Computed values

| formula | space group | system | method | remark | result | experimental value |
|---|---|---|---|---|---|---|
| Ni3Ca2Si5 | Ibam, orthorhombic | - | r2SCAN | - | ħω_p (r²SCAN) 3.76 eV; r2SCAN resistivity of a square wire of width 8 nm at 300 K 44.8 μΩ·cm; ρph(77 K) from Ziman's formula with r2SCAN 4.11 μΩ·cm; Drude transport lifetime τtr at T = 300 K 10.9 fs; phonon-limited (1/ρ)(dρ/dT) at T = 300 K from r2SCAN 0.386 % per K; maximum-to-minimum directional resistivity ratio from the r²SCAN functional 1.58 | - |
| Sc3BiTe2 | Immm, orthorhombic | - | r²SCAN+D4, for the best-conducting or the mean polarisation | above a zero of ε1 at 1.24 eV that is too damped to count | first plasmon energy Ep (best-conducting or mean polarisation) 16.20 eV | - |
| Sr3Ge2P4 | P21/c, monoclinic | temperature: 300 | Boltzmann equation in PBEsol | - | average lattice thermal conductivity at 300 K from the Boltzmann transport equation (PBEsol) 3.82 W/mK; smallest eigenvalue of κ_lat (PBEsol, phonon BTE, T = 300 K) 3.40 W/mK; ratio of κph in the most conductive direction to that in the least conductive (300 K, Boltzmann equation, PBEsol) 1.28; PBEsol-BTE average phonon linewidth normalized by frequency at 300 K 1.34 %; relative contribution of phonon coherences to the lattice thermal conductivity at 300 K (BTE, PBEsol) 6.98 % | - |
| PrBa2SbO6 | R-3, rhombohedral | - | r²SCANh | - | mass density 6.61 g cm⁻³; decomposition energy (negative if stable) -81 meV per atom | PrBa2SbO6 (Fm-3m): density 6.676 g/cm³ |
| β-V2Mn2O7 | - | - | r²SCAN+DMFT at 600 K with no U on the anions | - | DMFT absorption onset (α = 5 μm⁻¹) in the insulating state 1.6 eV; solar-weighted absorptance of a 200 nm layer from dynamical mean-field theory 52.2 %; optical absorption coefficient α at λ = 633 nm (DMFT) 18.2 per μm; reflectivity at 633 nm (DMFT) 25 %; paramagnetic band gap in the DMFT optical calculation 1.6 eV | band gap 1.75 eV (beta, monoclinic thortveitite-like, powder, UV-vis diffuse reflectance) |
| dreyerite (VBiO4) | - | - | HSE06 | - | formation energy per atom -1.97 eV atom⁻¹ | - |
| Mo3Nb4Ti | Pmmm, orthorhombic | - | phonons alone in r²SCAN, at 300 K | - | conduction-electron mean free path at 300 K calculated with r2SCAN plus any correction for spin-orbit interaction 5.1 nm; r2SCAN electron-phonon resistivity at 300 K, SOC-corrected where applicable 18.93 μΩ·cm | - |
| CaMg3GeN4 | Cm | (20-1) surface | r2SCAN | - | surface formation energy 1.47 J/m² | - |
| Sr2CoS3O9 | P-1, triclinic | - | r²SCAN+U | - | mass density 3.68 g cm⁻³; decomposition energy (negative if stable) 161 meV per atom | - |
| SnGa3Ni12 | P4/mmm, tetragonal | - | r2SCAN | - | mean atomic volume 11.4 Å^3/atom | - |
| MnSr2SbO6 | I4/m, tetragonal | temperature: 300 | Boltzmann equation in the hybrid HSE06 | without scattering by spins | average κL at 300 K (HSE06, BTE) 3.72 W/mK; HSE06 Boltzmann-transport lattice thermal conductivity κl along the poorest-conducting direction at 300 K 3.23 W/mK; max/min LTC anisotropy at 300 K (DFT-HSE06 + BTE) 1.23 | - |
| HgAs2 | P-3m1 | - | r2SCAN | - | EPC constant λ at an n-type doping level of 0.1 electrons/atom (r2SCAN) 1.11; logarithmic average phonon frequency ω_log at a doping of 0.1 electrons per atom in r2SCAN 4.6 meV; anisotropic Tc at a doping of 0.1 electrons per atom (r2SCAN) 4.1 K; r2SCAN superconducting transition temperature at a doping of 0.1 electrons per atom 4.0 K | - |